Simulation summary

We ran hybrid DFT (HSE06) on a neutral Pb-on-Zn antisite in Rb4Zn2PbSn (Amm2) (32-atom cell) (remark: doubtful) and found that its calculated widest gap in the density of states around EF is 0.369 eV, its calculated E_LUMO − E_HOMO is 0.369 eV and its M_tot per cell is 2 μ_B.
When a neutral S interstitial in Cd5Zn2STe6 (P1) (28-atom cell) is calculated with DD-RSH-CAM, the calculated widest gap in the density of states around EF is 1.482 eV and the calculated E_LUMO − E_HOMO is 1.482 eV.
When a neutral V(Si) center in cubic antiperovskite Ca₃SiO (40-atom host supercell) is calculated with revPBE0 (remark: doubtful: the moment doesn't fit the electron count, so bands are partly filled on this k-mesh), the calculated widest gap in the density of states around EF is 0.507 eV, the calculated E_LUMO − E_HOMO is 0.000 eV, the M_tot per cell is 1.5 μ_B and the maximum spin magnetic moment on a single atom is 0.024 μ_B. Experimentally, undoped Ca3SiO (Pnma) has a band gap of 0.87 eV (powder, diffuse reflectance).
When a B(Ga) center (site 2 of 2) in ordered Ga₀.₇₅Al₀.₂₅P₀.₅Sb₀.₅ (Cmm2) (site fraction 1/12) is calculated with hybrid DFT (HSE06), the calculated widest gap in the density of states around EF is 0.899 eV and the calculated E_LUMO − E_HOMO is 0.899 eV.
We ran B3LYP on a neutral Se-on-Pb antisite (site 2 of 2) in Pb6SSe3Te2 (C2/m) (36-atom cell) and found that its calculated widest gap in the density of states around EF is 1.570 eV and its calculated E_LUMO − E_HOMO is 1.570 eV.
We ran r²SCAN+D3(BJ)-ATM on a neutral Oᵢ center in Sr₂HfPtO₆ (C2/m) (30-atom host supercell) and found that its calculated widest gap in the density of states around EF is 2.289 eV and its calculated E_LUMO − E_HOMO is 2.289 eV.
When a neutral Cd(Te) center (site 3 of 3) in ordered PbCd₃Se₂.₅Te₁.₅ (P1) (32-atom host supercell) is calculated with hybrid DFT (HSE06), the calculated widest gap in the density of states around EF is 0.527 eV and the calculated E_LUMO − E_HOMO is 0.527 eV.
We ran hybrid DFT (HSE06) on CuZn₂WO₆ (P1) and found that its calculated widest gap in the density of states around EF is 3.137 eV, its calculated E_LUMO − E_HOMO is 3.137 eV and its maximum spin magnetic moment on a single atom is 0.756 μ_B.
We ran HSE06+D3(BJ) on a neutral S(Se) center (site 2 of 4) in ordered SnS₀.₇₅SeTe₀.₂₅ (Pm) (24-atom host supercell) and found that its calculated widest gap in the density of states around EF is 0.336 eV and its calculated E_LUMO − E_HOMO is 0.336 eV.
When Hf substituting for Y in LiYF4 (I41/a) (1 in 4) is calculated with r²SCAN0, the calculated widest gap in the density of states around EF is 7.945 eV, the calculated E_LUMO − E_HOMO is 3.356 eV, the M_tot per cell is 1 μ_B and the maximum spin magnetic moment on a single atom is 0.525 μ_B. As measured, undoped LiYF4 (scheelite, I41/a) has a band gap of 10.3 eV (single crystal).
When a neutral V(Te) center (site 5 of 5) in Cd₄Hg₃Se₂Te₅ (P1) (28-atom host supercell) is calculated with DFT (r2SCAN), the calculated widest gap in the density of states around EF is 0.851 eV and the calculated E_LUMO − E_HOMO is 0.851 eV.
When a Cd(Hf) center in tetragonal perovskite strontium hafnate (site fraction 1/6) is calculated with DD-r²SCANH, the calculated widest gap in the density of states around EF is 4.644 eV, the calculated E_LUMO − E_HOMO is 0.000 eV, the M_tot per cell is 2 μ_B and the maximum spin magnetic moment on a single atom is 0.368 μ_B. As measured, undoped SrHfO3 (cubic perovskite, Pm-3m) has a band gap of 6.1 eV.